Computed values

Crystal & Space group & System & measured & Method & Remark & Result \\
\hline
A15 V$_3$Co & - & +0.8% (001) biaxial strain & - & PBEsol & doubtful & density of states within about 0.2 eV of the Fermi level 0.774 states/eV per atom \\
GeSi$_3$C$_3$Sn & #156 & - & - & rev-vdW-DF2 & - & density of states within about 0.2 eV of the Fermi level 0.225 states/eV per atom \\
LaAgO3 & R-3c & started as R-3c & - & r2SCAN & doubtful & density of states within about 0.2 eV of the Fermi level 0.179 states/eV per atom \\
RhPt intermetallic & #166 & applied [0001]–[11$\bar{2}$0] shear of +3.38% & - & RPBE & - & density of states within about 0.2 eV of the Fermi level 1.867 states/eV per atom; mean Fermi velocity 3.896 10⁵ m/s; energy relative to the unstrained cell 4.934 meV/atom; shear stress 3.142 GPa \\
barium indium tin oxide (BaIn$_2$SnO$_6$) & #123 & - & - & r2SCAN & - & density of states within about 0.2 eV of the Fermi level 0.807 states/eV per atom \\
InGa3Te4 & P3m1 & +2% biaxial strain in the (0001) plane, other dimensions held & - & LDA & - & density of states within about 0.2 eV of the Fermi level 0.020 states/eV per atom; energy relative to the unstrained cell 6.812 meV/atom; mean in-plane stress, positive in tension 1.693 GPa \\
AuCd$_3$ intermetallic & #221 & -1.6% (001) biaxial strain & - & vdW-DF-cx & - & density of states within about 0.2 eV of the Fermi level 0.279 states/eV per atom \\
TaCrH & Amm2 & - & - & LDA & - & density of states within about 0.2 eV of the Fermi level 0.618 states/eV per atom; mean Fermi velocity 3.785 10⁵ m/s \\
Pb$_5$C$_4$Ge & #160 & - & - & PW91 & - & density of states within about 0.2 eV of the Fermi level 0.197 states/eV per atom \\
NiSb2 & Pnnm & - & - & r2SCAN+rVV10 & - & density of states within about 0.2 eV of the Fermi level 0.387 states/eV per atom \\
Pt$_2$AuAg intermetallic & #12 & applied [100]–[010] shear of +1.12% & - & PBEsol & - & density of states within about 0.2 eV of the Fermi level 0.490 states/eV per atom; energy relative to the unstrained cell 0.191 meV/atom; shear stress 0.363 GPa \\
GaIn$_2$N$_2$As & #156 & - & - & LDA & - & density of states within about 0.2 eV of the Fermi level 0.091 states/eV per atom \\
ordered In$_{0.5}$Ga$_{0.5}$Bi & #123 & +4.5% biaxial strain parallel to (001), zero out-of-plane strain & - & LDA & - & density of states within about 0.2 eV of the Fermi level 0.541 states/eV per atom; mean Fermi velocity 9.272 10⁵ m/s; energy relative to the unstrained cell 31.71 meV/atom; mean in-plane stress, positive in tension 3.787 GPa \\
TaSbBr & - & atomically thin sheet & - & rVV10 & - & density of states within about 0.2 eV of the Fermi level 0.604 states/eV per atom \\
Ni$_3$Ga intermetallic & #221 & - & - & PBEsol & - & density of states within about 0.2 eV of the Fermi level 1.062 states/eV per atom; mean Fermi velocity 2.133 10⁵ m/s; spin polarisation near the Fermi level -31.85 %; largest spin moment on one atom 0.213 μB \\
InZrCN & #123 & - & - & PW91 & - & density of states within about 0.2 eV of the Fermi level 0.210 states/eV per atom; mean Fermi velocity 7.337 10⁵ m/s \\
platinum gallium antimonide (Pt$_2$GaSb) & #31 & - & - & MS2 & - & density of states within about 0.2 eV of the Fermi level 0.253 states/eV per atom \\
γ′-NbCo$_3$ & - & - & - & rSCAN & - & density of states within about 0.2 eV of the Fermi level 0.728 states/eV per atom; mean Fermi velocity 3.144 10⁵ m/s \\
CsCl-type RuSi & #221 & - & - & r2SCAN & doubtful & density of states within about 0.2 eV of the Fermi level 0.119 states/eV per atom \\
TiMo$_3$CN$_3$ & #156 & applied [1$\bar{1}$00]–[0001] shear of +3.38% & - & PBEsol & - & density of states within about 0.2 eV of the Fermi level 0.311 states/eV per atom; energy relative to the unstrained cell 8.729 meV/atom; shear stress 8.350 GPa \\
Zr2W3N5 & I4/mmm & on the lattice of Zr2Nb3N5 & - & AM05 & - & density of states within about 0.2 eV of the Fermi level 0.580 states/eV per atom \\
Ni3Pd3In2 & R3m & at 3 GPa & - & TPSS & - & density of states within about 0.2 eV of the Fermi level 0.664 states/eV per atom \\
strontium nitride (Sr$_2$N) & #166 & +1% strain applied along the [0001] axis & - & PBEsol & - & density of states within about 0.2 eV of the Fermi level 0.321 states/eV per atom; mean Fermi velocity 4.659 10⁵ m/s; energy relative to the unstrained cell 0.344 meV/atom; uniaxial stress, positive in tension 0.431 GPa \\
cubic SrMoO$_3$ & #221 & - & - & r2SCAN+SOC & - & density of states within about 0.2 eV of the Fermi level 0.352 states/eV per atom \\
InGaSbBi & #160 & -1.5% (10$\bar{1}$0) biaxial strain & - & PBEsol & - & density of states within about 0.2 eV of the Fermi level 0.089 states/eV per atom; energy relative to the unstrained cell 3.464 meV/atom; mean in-plane stress, positive in tension -1.107 GPa \\
tungsten nitride (WN) & #186 & +1.5% (0001) biaxial strain & - & LDA & - & density of states within about 0.2 eV of the Fermi level 0.672 states/eV per atom; mean Fermi velocity 3.899 10⁵ m/s \\
face-centered cubic Co & - & - & Young's modulus = 199.7 GPa (β (fcc), 298 K), C11 = 225 GPa (298 K); Co (P63/mmc): shear modulus = 76.532 GPa & PBEsol & - & density of states within about 0.2 eV of the Fermi level 1.141 states/eV per atom; mean Fermi velocity 3.790 10⁵ m/s; spin polarisation near the Fermi level -73.21 %; shear modulus (Hill average) 115.2 GPa; Young's modulus (Hill average) 297.4 GPa; elastic constant C11 328.4 GPa \\
PtCuAl$_2$ intermetallic & #123 & - & - & PBE & - & density of states within about 0.2 eV of the Fermi level 0.297 states/eV per atom; mean Fermi velocity 7.808 10⁵ m/s \\
zirconium titanium molybdenum nitride (ZrTi$_3$MoN$_5$) & #160 & - & - & RPBE & - & density of states within about 0.2 eV of the Fermi level 0.390 states/eV per atom \\
GaAlNAs & #156 & +1.5% strain applied along the [0001] axis & - & AM05 & - & density of states within about 0.2 eV of the Fermi level 0.110 states/eV per atom \\
Zn5In3 & P3m1 & - & - & PBEsol & - & density of states within about 0.2 eV of the Fermi level 0.375 states/eV per atom \\
GaSe & P63/mmc & +3% biaxial strain in the (11-20) plane, other dimensions held & - & WC+SOC & - & density of states within about 0.2 eV of the Fermi level 0.323 states/eV per atom \\